Simulation summary

Compound, Space group, System, Functional, Remark, Maximum zone-center phonon frequency (no LO-TO splitting) [cm-1], experiment
Ag4BaN2, I41/amd, -, PET-MAD-S 1.6 (machine-learned potential), without LO-TO splitting, 544, -
MgPb3Zn2Te6, P3m1, -, PET-OMat-S (machine-learned potential), without LO-TO splitting, 241, -
indium nitride (InN), -, -, LDA, without LO-TO splitting, 579, "InN (F-43m): highest zone-centre phonon 457 cm⁻¹ (film, Raman scattering)"
2H-tungsten diselenide, P63/mmc, uniaxial [0001] strain of -2.4%, optB88-vdW, without LO-TO splitting, 297, unstrained WSe2 (P63/mmc): highest zone-centre phonon 310 cm⁻¹ (resonant Raman scattering)
GaBP2, P3m1, +1% biaxial strain in the (0001) plane, LDA, without LO-TO splitting, 718, -
molybdenum diselenide (MoSe2), -, two-dimensional structure, PET-MAD-S 1.6 (machine-learned potential), without LO-TO splitting, 351, -
W7Cr, C2/m, -, PET-OMat-S (machine-learned potential), without LO-TO splitting, 248, -
AsF5, I4/m, -, PBE+D3(BJ), without LO-TO splitting, 728, -